r²SCAN gives OsGa2 (I4/mmm) (remark: without LO-TO splitting) an ω_max(Γ) of 271 1/cm.
HISS+SOC predicts that Cs2SrF4 (I4/mmm) (+1% biaxial strain in the (001) plane, other dimensions held) has a calculated bandgap energy of 8.54 eV.
r2SCAN+rVV10 predicts that TaNbCo6 (Fm-3m) (+2% biaxial strain in the (110) plane) has a volume per atom of 11.9 Å³ per atom.
PET-OMAD-S (machine-learned potential) predicts that hexagonal YScCS (No. 187) has a compression modulus of 115 GPa.
r2SCAN+D3(BJ) predicts that trigonal In2Bi2Te5 (No. 164) has an average DOS within approximately ±0.2 eV of the Fermi level of 0.336 states/eV per atom.
LDA gives cubic WTa (No. 227) (remark: doubtful) an average Fermi velocity of 7.224 10⁵ m/s.
r²SCAN gives cubic MoSnO4 (No. 198) a volumetric mass density of 4.698 g/cc, an average nearest-neighbor distance of 1.832 Å, a cell length a of 7.331 Å and a mean bond length between the Mo site and its 4 nearest neighbours of 1.768 Å. In the lab, it shows a = 7.263 Å (powder XRD).
PET-OMat-S (machine-learned potential) gives rhombohedral Pb2CdSnTe4 (No. 166) a modulus of rigidity (Hill average) of 12.53 GPa, an aggregate Young's modulus Y (VRH) of 33.93 GPa, an elastic constant C11 of 52.65 GPa, an elastic constant C12 of 31.89 GPa, an elastic constant C13 of 30.88 GPa and an elastic constant C33 of 55.12 GPa.
PET-MAD-S 1.6 (machine-learned potential) gives tetragonal VNbWC3 (No. 107) (uniaxial [100] strain of +0.5%) a strain energy of 0.237 meV atom⁻¹ and a tension-positive uniaxial stress of 1.503 GPa.
HSE predicts that YAlO3 (R-3c) (+2.4% biaxial strain in the (0001) plane, other dimensions held) has an average nearest-neighbor distance of 1.991 Å, a minimum distance from Al to its nearest neighbors of 1.923 Å and a maximum distance from Al to its first-shell neighbors of 1.923 Å.
GGA-PBEsol predicts that tetragonal Gd3ZrO (No. 115) has a total magnetic moment per atom of 0.00 μB/atom.
HSE gives rhombohedral SrRh2Zn (No. 166) a volume per atom of 22.2 Å³ per atom.